Calculated properties

When the (0 1 0) Sc2TiSiO7 surface (space group Cm, #8) (13.0 Å film) is calculated with PBEsol, the mean nearest-neighbour distance is 1.777 angstrom, the height difference between the highest and lowest nuclei in the film is 12.02 angstrom and the shortest nearest-neighbor distance is 1.626 angstrom.

We ran PET-OMAD-S (machine-learned potential) on neutral interstitial C in HfZrCN (space group R3m, #160) (28-atom cell, from the pure elements) and found that its formation energy is 4.25 eV.

When hexagonal sodium antimonide is calculated with WC (remark: doubtful: it includes the strain energy of another functional's geometry), the enthalpy of formation is -0.44 eV/atom. As measured, it has a formation enthalpy of -212.5 kJ/mol (solution calorimetry in 1 M HCl).

When the (1 0 0) ThRhSi3 surface (space group I4mm, #107) (8.5 Å film) is calculated with r²SCAN, the E_surf is 1.30 J/m^2.

When a (010) film of PbCO3 (lead carbonate) (about 8 Å thick, with Se for the outermost O) is calculated with HSE06@PBE, the IP is 5.67 eV.

We ran MACE-MPA-0 (machine-learned potential) on the (1 1 0) BaMnAu2 surface (space group P4/mmm, #123) (9.7 Å film) and found that its E_surf is 0.22 J/m^2.

When the (11-20) surface of Mn2STe (space group R3m) (8.3 Å film) is calculated with PBE, the maximum spin magnetic moment on a single atom is 4.381 μ_B.

We ran PBE on the (1 1 1) LiAu3 surface (space group Pm-3m, #221) (9.2 Å film) and found that its vacuum work function is 4.57 eV.

When CaMg2Sb2 (space group P-3m1, #164) is calculated with HSE06, the calculated direct band gap is 2.112 eV.

When a sheet of Sb2S3 (space group Pnma) (2 layers) is calculated with PBE+D3(BJ), the E_vac − E_CBM is 4.14 eV.

We ran PBE+D3(BJ) on a sheet of HfVS4 (space group P2/m, #10) (4 layers) and found that its energy of cleavage is 0.54 J/m^2.

When MnFe2Ni3 (space group P2/m, #10) is calculated with PBEsol, the magnetization M is 1.49 μ_B/atom.

When the (100) surface of In2AlSb3 (space group I-4m2) (6.8 Å film) is calculated with HSE06, the E_vac − E_CBM is 4.39 eV.

We ran PET-OMAD-S+D3(BJ) (machine-learned potential) on ordered WS1.5Te0.5 (space group Pmn2_1, #31) and found that its lowest optical-branch frequency at the BZ center (negative for an imaginary mode) is 30.62 cm⁻¹.

We ran PBEsol on the (1 0 0) ordered Ga0.25Al0.75N surface (space group Pmn2_1, #31) (6.3 Å film) and found that its IP is 5.90 eV.

We ran r²SCAN on the (1 1 0) rock-salt strontium oxide surface (space group Fm-3m, #225) (3.6 Å film) (remark: doubtful: it includes the strain energy of another functional's geometry) and found that its E_surf is 1.05 J/m^2.